AlIr (space group R-3m, #166) was studied in r2SCAN, where its a-axis lattice constant equals 2.828 Å and its lattice constant c equals 12.17 Å.

Within PBEsol, Ge6STe5 (space group P1, #1) is found to have an a-axis lattice constant of 4.202 Å, a lattice parameter b of 7.133 Å and a lattice constant c of 10.83 Å.

Be_Al in CuPt-ordered GaAlAs2 (on 1 of 7 sublattice sites) was studied in PBE, where its a-axis lattice constant equals 4.020 Å, its lattice constant c equals 19.81 Å, its average of the 4 shortest interatomic distances from the doping site equals 2.293 Å and its volume change per atom equals -2.106 %.

Within PBEsol, Pd2Al3 (space group C2/m) (under -1.5% of biaxial strain in the (11-20) plane) is found to have an a-axis lattice constant of 7.166 Å, a lattice parameter b of 4.251 Å and a lattice constant c of 5.086 Å.

Within LDA, ScAlO3 (space group R-3) is found to have an a-axis lattice constant of 4.998 Å and a lattice constant c of 13.57 Å.

Sb_Se in MgZnSSe (space group P3m1, #156) (on 1 of 9 sublattice sites) was studied in PBEsol, where its a-axis lattice constant equals 4.005 Å, its lattice constant c equals 6.576 Å, its average of the 4 shortest interatomic distances from the doping site equals 2.630 Å and its volume change per atom equals 1.343 %.

Within PBE, Sn substituting for Zn (site 6 of 7) in Ag3Zn7 (space group P3m1) (4.76% Sn) is found to have an a-axis lattice constant of 2.926 Å, a lattice constant c of 22.07 Å, an average of the 12 shortest interatomic distances from the doping site of 2.933 Å and a volume change per atom of 3.072 %.

Ti3MoCN (space group C2, #5) was studied in PBE, where its a-axis lattice constant equals 5.948 Å, its lattice parameter b equals 8.739 Å, its lattice constant c equals 4.149 Å, its mass density equals 5.703 g/cm³, its avg. NN distance r_NN equals 2.052 Å and its average distance between Mo and its 3 nearest neighbours equals 2.074 Å.

Within r2SCAN, orthorhombic KCNS is found to have an a-axis lattice constant of 6.700 Å, a lattice parameter b of 6.662 Å and a lattice constant c of 7.515 Å. Experiment gives it a = 6.66, b = 6.635, c = 7.58 Å (diffraction, on the paper's own axes).

Within PBEsol, In_Zn (site 2 of 2) in MgZnO2 (space group C2/m, #12) (on 1 of 9 sublattice sites) is found to have an a-axis lattice constant of 10.04 Å, a lattice parameter b of 3.030 Å, a lattice constant c of 8.599 Å, an average of the 6 shortest interatomic distances from the doping site of 2.197 Å and a volume change per atom of 3.368 %.

Within PBEsol, LaTaO4 (space group C2/c, #15) is found to have an a-axis lattice constant of 7.177 Å, a lattice parameter b of 11.38 Å, a lattice constant c of 5.120 Å, a mass density of 7.853 g/cm³, an avg. NN distance r_NN of 1.985 Å and a lattice parameter β (conventional cell) of 129.0 degrees.

Se_S (site 3 of 3) in WReS3Te (space group P2_1/m, #11) (on 1 of 12 sublattice sites) was studied in r²SCAN+rVV10, where its a-axis lattice constant equals 5.689 Å, its lattice parameter b equals 3.208 Å, its lattice constant c equals 13.21 Å, its average of the 3 shortest interatomic distances from the doping site equals 2.526 Å and its volume change per atom equals 0.646 %.

Within PBE, MgZn5O6 (space group P3m1) is found to have an a-axis lattice constant of 3.291 Å and a lattice constant c of 15.83 Å.

Hg_B in GaB2Al3N6 (space group P31m, #157) (25% Hg doping) was studied in PBEsol, where its a-axis lattice constant equals 5.256 Å, its lattice constant c equals 4.882 Å, its average of the 4 shortest interatomic distances from the doping site equals 2.209 Å and its volume change per atom equals 9.029 %.

Within PBEsol, ScMn2 Laves phase is found to have an a-axis lattice constant of 4.828 Å, a lattice constant c of 7.936 Å, a mass density of 6.420 g/cm³, an avg. NN distance r_NN of 2.527 Å and a min. internuclear distance of 2.352 Å. Experimentally, it has a = 5.033, c = 8.278 Å (MgZn2 type (C14)).

Sn_B in In2BAs3 (space group P3m1, #156) ((0001) biaxial strain ε_∥ = +3% (ordered-cell indexing), 1 of 4 sublattice sites) was studied in PBE, where its a-axis lattice constant equals 4.190 Å.